Calculated properties

Calculations on As3 Ba3 In1 (Pnma, no. 62) with r²SCAN+rVV10 yield a mean atomic volume of 33 Å³ per atom. In the lab, it shows a volume of 32.86 Å³/atom (diffraction).